First-principles data

Q: What does DFT (LDA) give for InAl2PAs2 (space group I-4m2, tetragonal)?
A: The mean atomic volume is 23.1 Å^3/atom.

Q: What does DFT (LDA) give for KYO2 (space group R-3m, rhombohedral)?
A: The formation energy is -3.12 eV atom⁻¹.

As measured, MgB2SnO6 (R-3) has a volume of 9.55 Å³/atom (diffraction).
Q: What does DFT-PBE give for MgB2SnO6 (space group R-3)?
A: The mean atomic volume is 9.9 Å^3/atom.

In experiments on CdS (P63mc) at ambient pressure, the band gap is 2.42 eV (bulk).
Q: What does HSE06@PBE give for hexagonal CdS (at 6 GPa)?
A: The theoretical E_gap is 2.32 eV.

Task: estimate the GW (G0W0 from PBE) result for ordered Zn0.5Cd0.5Se0.5Te0.5 (space group Pmm2, orthorhombic).
Answer: theoretical minimum direct band gap 1.266 eV

Task: estimate the DFT-PBE result for Ba4SeO3 (space group Pm-3m, cubic).
Answer: mean atomic volume 26.4 Å^3/atom

Task: estimate the DFT-PBEsol result for AgCNi3 (space group Pm-3m).
Answer: net magnetization 0.10 Bohr magnetons per atom

Q: What does DFT-HSE06 give for CdZn2S3 (space group P3m1, trigonal)?
A: The theoretical minimum direct band gap is 2.677 eV.

Task: estimate the DFT-PBE result for VC2 (space group P6/mmm, hexagonal) (on the lattice of VB2) (remark: without LO-TO splitting).
Answer: maximum zone-center phonon frequency (no LO-TO splitting) 387 1/cm

Q: What does PET-MAD-S 1.6 (machine-learned potential) give for La3ScN (space group Pm-3m, cubic) (remark: without LO-TO splitting)?
A: The maximum zone-center phonon frequency (no LO-TO splitting) is 208 1/cm.

Experiment gives ZrN (Fm-3m) a volume of 11.99 Å³/atom (diffraction).
Task: estimate the CHGNet 0.3.0 (machine-learned potential) result for rock-salt ZrN.
Answer: mean atomic volume 12.3 Å^3/atom

Q: What does MACE-MPA-0 (machine-learned potential) give for AlB3N4 (space group P-4m2, tetragonal) (-1.5% biaxial strain in the (100) plane)?
A: The mean atomic volume is 6.8 Å^3/atom.

Task: estimate the DFT-PBEsol result for ordered Sc0.25In0.5Al0.25N (space group Cmmm, orthorhombic).
Answer: compression modulus 203 GPa

Task: estimate the DFT-PBEsol result for BGaP2 (space group P-4m2, tetragonal).
Answer: mass per unit volume 3.824 g/cm3, mean nearest-neighbour distance 2.103 angstrom, cell parameter a 3.472 angstrom, lattice constant c 5.132 angstrom and average B-site bond length (4 nearest neighbors) 2.041 angstrom

Measurements on RbI (Fm-3m) find a highest zone-centre phonon of 76 cm⁻¹ (film, far-infrared transmission).
Q: What does DFT (LDA) give for NaCl-type RbI (remark: without LO-TO splitting)?
A: The maximum zone-center phonon frequency (no LO-TO splitting) is 85 1/cm.

Q: What does DFT (LDA) give for NaNCO (space group R3m, rhombohedral) (+0.5% biaxial strain in the (0001) plane)?
A: The hole effective mass (harmonic mean over directions) is 2.240 mₑ.

Task: estimate the PET-OMAD-S (machine-learned potential) result for A15 Ta3Si (space group Pm-3n) (remark: without LO-TO splitting).
Answer: maximum zone-center phonon frequency (no LO-TO splitting) 273 1/cm

In experiments on ZnSe (F-43m), the Poisson's ratio is 0.28 (polycrystal, CVD), the longitudinal speed of sound is 4.37 km/s, the transverse speed of sound is 2.46 km/s and the Debye temperature is 273 K.
Task: estimate the DFT-PBEsol result for 2H-ZnSe.
Answer: elastic stiffness constant C33 124.3 GPa, elastic stiffness constant C44 23.33 GPa, Poisson's ratio νH in the Hill approximation 0.312, polycrystalline longitudinal elastic wave velocity vl 4.390 km/s, vt (polycrystal) 2.293 km/s and Debye temperature from elastic constants 270.9 K

When unstrained SiC (3C (zinc blende), F-43m) is measured, the highest zone-centre phonon is 797.5 cm⁻¹ (292 K, FTIR reflectance).
Task: estimate the DFT-PBEsol result for wurtzite SiC (-1.2% uniaxial strain along [0001]) (remark: without LO-TO splitting).
Answer: maximum zone-center phonon frequency (no LO-TO splitting) 844 1/cm

As measured, MgF2 (P42/mnm) at ambient pressure has a band gap of 12.4 eV (reflectance).
Task: estimate the HSE06@PBE result for tetragonal MgF2 (at 4 GPa).
Answer: theoretical E_gap 9.55 eV

Q: What does DFT-PBEsol give for TaTiC (space group P3m1, trigonal)?
A: The mass per unit volume is 10.15 g/cm3, the mean nearest-neighbour distance is 2.135 angstrom, the cell parameter a is 3.053 angstrom, the lattice constant c is 4.881 angstrom and the average Ti-site bond length (3 nearest neighbors) is 2.120 angstrom.

Task: estimate the DFT-r2SCAN result for TiWC (space group I-4m2, tetragonal).
Answer: min. optical phonon freq. at Γ (imag. as negative) 115.7 1/cm

Task: estimate the DFT-PBEsol result for ZrNbCN (space group I41md, tetragonal).
Answer: theoretical E_gap 0.00 eV

Experimentally, ZrAg (P4/nmm) at ambient pressure has a volume of 19.85 Å³/atom (diffraction).
Q: What does RPBE give for B11 ZrAg (space group P4/nmm) (at 3 GPa)?
A: The mean atomic volume is 20.3 Å^3/atom.